Calculated properties

WC run on trigonal AgTiS₂ (space group No. 164) finished: energy of formation = -1.1 eV/atom
DFT (r2SCAN) run on rhombohedral cadmium cyanamide (CdCN₂) (space group No. 166) finished: volume = 13 Å³/atom; vs experiment: volume = 13.10 Å³/atom (diffraction)